Simulation summary

We ran PBE on tetragonal Pb2HfTiO6 (space group P4/mmm, no. 123) and found that its cell volume per atom is 13.6 Å^3/atom.
We ran PBEsol on W6Ag (space group Fmmm) (-0.8% biaxial strain in the (100) plane) and found that its cell volume per atom is 15.7 Å^3/atom.
When orthorhombic HfTa4C5 (space group Immm, no. 71) (under uniaxial strain of +0.5% in the [001] direction) is calculated with MACE-MPA-0 (machine-learned potential), the cell volume per atom is 11.4 Å^3/atom.
We ran PET-MAD-S 1.6 (machine-learned potential) on tetragonal PbTiO3 (+2.4% biaxial strain parallel to (100)) and found that its cell volume per atom is 13.5 Å^3/atom. In the lab, unstrained PbTiO3 (P4mm) shows a volume of 12.66 Å³/atom (90 K, diffraction).
When Ba2NbPbO6 (space group P4/mmm) (at 2.5 GPa) is calculated with PET-OMAD-S (machine-learned potential), the cell volume per atom is 14.9 Å^3/atom.
When rhombohedral Cd2SSe (space group R-3m, no. 166) is calculated with PBE+D3(BJ), the cell volume per atom is 21.2 Å^3/atom.
When monoclinic Ga3AlO6 (space group Cm, no. 8) (under uniaxial strain of -1% in the [001] direction) is calculated with PBEsol, the cell volume per atom is 10.2 Å^3/atom.
We ran r2SCAN on cubic Cs2KAsI6 (space group Fm-3m, no. 225) and found that its cell volume per atom is 47.5 Å^3/atom.